{"compound": "gadolinium oxyselenide (Gd2O2Se)", "space_group": "P-3m1, no. 164", "system": "under uniaxial strain of -1.2% in the [0001] direction", "method": "MACE-MPA-0 (machine-learned potential)", "volume [Å³ per atom]": 18.1, "measured": "unstrained Gd2O2Se (P-3m1): volume 17.81 Å³/atom (diffraction)"}
{"compound": "Al4 As3 Sb1", "space_group": "Cm, no. 8", "system": "(010) in-plane biaxial strain of +1.5%", "method": "PBEsol", "volume [Å³ per atom]": 24.9}
{"compound": "C1 Pb1 Sn1 Ta1", "space_group": "P3m1, no. 156", "method": "SevenNet-l3i5 (machine-learned potential)", "volume [Å³ per atom]": 21.2}
{"compound": "Bi1 Cu1 O1 Te1", "space_group": "P4/nmm, no. 129", "system": "(001) in-plane biaxial strain of -1%", "method": "PBE", "volume [Å³ per atom]": 19.9}
{"compound": "Li2TaNbO6", "space_group": "R-3", "system": "-2% uniaxial strain along [1-100]", "method": "PBEsol", "volume [Å³ per atom]": 10.5}
{"compound": "GeSiO4", "space_group": "P-3m1", "method": "PBE", "volume [Å³ per atom]": 19.2}
{"compound": "Cd3ZnSe2Te2", "space_group": "Cm", "system": "-3% uniaxial strain along [001]", "method": "LDA", "volume [Å³ per atom]": 28.5}
{"compound": "Mg1 Se4 Sn1 Zn1", "space_group": "Ama2, no. 40", "method": "PBEsol", "volume [Å³ per atom]": 26.4}
{"compound": "Ga1 In1 O3", "space_group": "P6_3/mmc, no. 194", "system": "(0001) in-plane biaxial strain of +1.6%", "method": "r²SCAN", "volume [Å³ per atom]": 11.7, "measured": "unstrained Ga1 In1 O3 (P63/mmc): volume 11.42 Å³/atom (diffraction)"}
{"compound": "C1 N3 V4", "space_group": "P3m1, no. 156", "system": "at a pressure of 3 GPa", "method": "SevenNet-l3i5 (machine-learned potential)", "volume [Å³ per atom]": 10.8}
{"compound": "NaYC2O6", "space_group": "C2", "system": "-0.8% uniaxial strain along [100]", "method": "MACE-MPA-0 (machine-learned potential)", "volume [Å³ per atom]": 12.5}
{"compound": "Ba1 O6 Pb1 Zr2", "space_group": "Cmcm, no. 63", "method": "PBE", "volume [Å³ per atom]": 14.8}
{"compound": "lithium thioindate (LiInS2)", "space_group": "P3m1, no. 156", "method": "PBEsol", "volume [Å³ per atom]": 22.4, "measured": "LiInS2 (Pna21): volume 22.43 Å³/atom (diffraction)"}
{"compound": "Ba1 Fe2 Hf1 Si2", "space_group": "P4mm, no. 99", "system": "(100) in-plane biaxial strain of +0.8%", "method": "PBE", "volume [Å³ per atom]": 20.8}
{"compound": "one-dimensional long-period superstructure PdCu3", "space_group": "P4/mmm", "method": "PET-OMat-S (machine-learned potential)", "volume [Å³ per atom]": 12.8, "measured": "PdCu3 (P4mm): volume 12.61 Å³/atom (diffraction)"}
{"compound": "Fe3Al3Te4O4", "space_group": "R3m", "method": "PET-OMat-S (machine-learned potential)", "volume [Å³ per atom]": 20.1}